{"compound": "cubic LuF3", "space_group": "Pm-3m", "system": "under uniaxial strain of +1.2% in the [001] direction", "method": "r2SCAN+D4", "volume [A^3/atom]": 19.7}
{"compound": "HfTaSnTe6", "space_group": "P3m1", "system": "+1% uniaxial strain along [11-20]", "method": "r2SCAN+D3(BJ)", "volume [A^3/atom]": 30.3}
{"compound": "orthorhombic AgAuBi8", "space_group": "C222", "method": "MACE-MPA-0 (machine-learned potential)", "volume [A^3/atom]": 30.5}
{"compound": "fcc Ar", "space_group": "Fm-3m", "system": "at 1.5 GPa", "method": "PET-OMat-S+D3(BJ) (machine-learned potential)", "volume [A^3/atom]": 33.3}
{"compound": "Ga4AlN2As3", "space_group": "R3m", "system": "+2% uniaxial strain along [1-100]", "method": "PBEsol", "volume [A^3/atom]": 17.8}
{"compound": "beta-W", "measured": "volume 16.42 Å³/atom (diffraction)", "method": "MS1", "volume [A^3/atom]": 15.9}
{"compound": "Y3CuO6", "space_group": "P-1", "method": "r2SCAN", "volume [A^3/atom]": 12.9}
{"compound": "hexagonal Kr", "space_group": "P63/mmc", "method": "SCAN+rVV10", "volume [A^3/atom]": 42.5}
{"compound": "monoclinic Gd2O3", "space_group": "C2/m", "measured": "Gd2O3 (Ia-3): volume 15.80 Å³/atom (293 K, diffraction)", "method": "SevenNet-l3i5 (machine-learned potential)", "volume [A^3/atom]": 14.8}
{"compound": "LaLuAl2O6", "space_group": "P-3m1", "method": "r2SCAN", "volume [A^3/atom]": 12.4}
{"compound": "cubic ordered Mg0.5Zn0.5Pt3", "space_group": "Fm-3m", "system": "(111) biaxial strain, ε = -2.4%", "method": "PET-OMAD-S (machine-learned potential)", "volume [A^3/atom]": 14.3}
{"compound": "rhombohedral InB4P3N2", "space_group": "R3m", "method": "GFN1-xTB (tight binding)", "volume [A^3/atom]": 11.8}